Simulation summary

* Sb2SiO5 (Cmc21): r2SCANh volume 13.7 Å³ per atom
* CaSn3Ge4Te8 (Cm): r2SCAN+rVV10 volume 29.3 Å³ per atom
* Ti₂VB₄C (R3̄m): r2SCAN volume 8.6 Å³ per atom
* mercury(II) selenide (HgSe) (Pnma): HSE06+D3 volume 25.8 Å³ per atom [experiment: HgSe (F-43m): volume 28.15 Å³/atom (diffraction)]
* MgMo₂N₃ (P6₃/mmc): PBEsol volume 9.7 Å³ per atom
* YScMg₂ (R3̄m): r2SCAN volume 26.4 Å³ per atom
* Sn2GeO6 (P42/mnm): r2SCAN volume 11.1 Å³ per atom
* KCu₆Se₂ (P4/mmm): r2SCAN volume 16.9 Å³ per atom